DFT results

At the DFT-PBEsol level, wurtzite cadmium telluride shows a lattice parameter a of 4.585 Å, a c-axis lattice parameter of 7.520 Å, a theoretical density of 5.822 g cm⁻³, a ⟨dNN⟩ of 2.811 Å, a minimum first-shell distance around Te of 2.811 Å and a distance from tellurium to the furthest atom in its first coordination sphere of 2.816 Å. Experiment gives CdTe (P63mc) a = 4.57, c = 7.47 Å (hexagonal) and a density of 5.9 g/cm³ (wurtzite, 300 K).

According to DFT-PBE, tetragonal ordered Hf0.25Zr0.75O2 (space group I-42m) (uniaxially strained by +0.5% along [001]) has a lattice parameter a of 5.109 Å, a c-axis lattice parameter of 10.59 Å, a theoretical density of 6.972 g cm⁻³, a ⟨dNN⟩ of 2.070 Å, a minimum first-shell distance around Hf of 2.061 Å and a distance from hafnium to the furthest atom in its first coordination sphere of 2.061 Å.

According to DFT (LDA), NaNbO3 (space group Pna21) (+3% biaxial strain in the (001) plane) has a lattice parameter a of 5.600 Å, a b-axis length of 5.521 Å and a theoretical density of 4.656 g cm⁻³. Experiment gives unstrained NaNbO3 (orthorhombic, Pbcm) a density of 4.55 g/cm³.

At the DFT-PBE level, rhombohedral LaNdBi2 (space group R-3m) shows a lattice parameter a of 4.662 Å, a c-axis lattice parameter of 23.09 Å, a theoretical density of 8.037 g cm⁻³, a ⟨dNN⟩ of 3.301 Å, a minimum first-shell distance around La of 3.325 Å and a distance from lanthanum to the furthest atom in its first coordination sphere of 3.325 Å.

At the DFT-PBE level, orthorhombic BeZnO2 (space group Pmn21) (biaxial ε∥ = -1%, (001) plane) shows a lattice parameter a of 2.908 Å, a b-axis length of 5.348 Å, a c-axis lattice parameter of 4.763 Å, a theoretical density of 4.771 g cm⁻³, a ⟨dNN⟩ of 1.725 Å and a minimum first-shell distance around Be of 1.611 Å.

At the DFT-PBEsol level, tetragonal FePtNi6 (space group P4/mmm) (biaxial ε∥ = -3%, (001) plane) shows a lattice parameter a of 3.444 Å, a c-axis lattice parameter of 7.306 Å, a theoretical density of 11.55 g cm⁻³, a ⟨dNN⟩ of 2.436 Å, a minimum first-shell distance around Ni of 2.436 Å and a distance from nickel to the furthest atom in its first coordination sphere of 2.567 Å.

At the DFT-PBEsol level, tetragonal RuCoNiSi6 (space group I4mm) shows a lattice parameter a of 3.790 Å, a c-axis lattice parameter of 16.84 Å, a theoretical density of 5.316 g cm⁻³, a ⟨dNN⟩ of 2.326 Å, a minimum first-shell distance around Co of 2.293 Å and a distance from cobalt to the furthest atom in its first coordination sphere of 2.322 Å.

At the DFT-PBE level, rhombohedral LiPtF6 (space group R-3) (uniaxially strained by +0.5% along [0001]) shows a lattice parameter a of 5.166 Å, a c-axis lattice parameter of 13.75 Å, a theoretical density of 4.955 g cm⁻³, a ⟨dNN⟩ of 1.939 Å, a minimum first-shell distance around Li of 2.048 Å and a distance from lithium to the furthest atom in its first coordination sphere of 2.048 Å. In experiments on unstrained LiPtF6 (R-3), a = 4.975 Å (single crystal, 100 K, single-crystal X-ray diffraction).

At the DFT-PBE level, HoCo4Pb6 (space group I-42m) shows a lattice parameter a of 6.900 Å and a c-axis lattice parameter of 9.838 Å.

At the rev-vdW-DF2 level, monoclinic WGeSiO6 (space group P2) (biaxial ε∥ = -0.8%, (010) plane) shows a lattice parameter a of 5.342 Å, a b-axis length of 5.047 Å, a c-axis lattice parameter of 5.765 Å, a theoretical density of 4.186 g cm⁻³, a ⟨dNN⟩ of 1.693 Å and a minimum first-shell distance around Si of 1.592 Å.

According to DFT-PBE, trigonal FeNi5 (space group P-3m1) (uniaxially strained by +2.4% along [0001]) has a lattice parameter a of 2.483 Å, a c-axis lattice parameter of 12.55 Å, a theoretical density of 8.655 g cm⁻³, a ⟨dNN⟩ of 2.483 Å, a minimum first-shell distance around Fe of 2.483 Å and a distance from iron to the furthest atom in its first coordination sphere of 2.542 Å.

At the DFT-PBE level, orthorhombic HfZr2SnO8 (space group Amm2) (biaxial ε∥ = +1%, (010) plane) shows a lattice parameter a of 3.625 Å, a b-axis length of 7.207 Å, a c-axis lattice parameter of 10.79 Å, a theoretical density of 7.160 g cm⁻³, a ⟨dNN⟩ of 2.055 Å and a minimum first-shell distance around Sn of 2.044 Å.

According to PBE+D3(BJ), CdCl2-type nickel(II) chloride (biaxial ε∥ = -1%, (0001) plane) has a lattice parameter a of 3.414 Å, a c-axis lattice parameter of 17.19 Å, a theoretical density of 3.720 g cm⁻³, a ⟨dNN⟩ of 2.375 Å, a minimum first-shell distance around Cl of 2.375 Å and a distance from chlorine to the furthest atom in its first coordination sphere of 2.375 Å. When unstrained NiCl2 (R-3m) is measured, a = 3.478, c = 17.41 Å and the density is 3.544 g/cm³.

According to DFT-PBEsol, 3R-ScCuO2 (uniaxially strained by +1.2% along [0001]) has a lattice parameter a of 3.193 Å, a c-axis lattice parameter of 17.19 Å, a theoretical density of 4.612 g cm⁻³, a ⟨dNN⟩ of 1.901 Å, a minimum first-shell distance around Sc of 2.114 Å and a distance from scandium to the furthest atom in its first coordination sphere of 2.114 Å. When unstrained ScCuO2 (R-3m) is measured, a = 3.216, c = 17.089 Å (diffraction).

According to DFT-r2SCAN, Pt8GeSi7 (space group Pm) (-0.75% biaxial strain in the (010) plane) has a lattice parameter a of 5.606 Å, a b-axis length of 3.643 Å, a c-axis lattice parameter of 11.89 Å, a theoretical density of 12.52 g cm⁻³, a ⟨dNN⟩ of 2.418 Å and a minimum first-shell distance around Pt of 2.394 Å.

According to DFT-PBEsol, hexagonal KNi2In9 (space group P6/mmm) (biaxial ε∥ = -1%, (11-20) plane) has a lattice parameter a of 8.651 Å, a c-axis lattice parameter of 4.262 Å, a theoretical density of 7.088 g cm⁻³, a ⟨dNN⟩ of 2.779 Å, a minimum first-shell distance around K of 3.754 Å and a distance from potassium to the furthest atom in its first coordination sphere of 4.385 Å. Experimentally, unstrained KNi2In9 (P6/mmm) has a = 8.791, c = 4.238 Å (293 K, diffraction).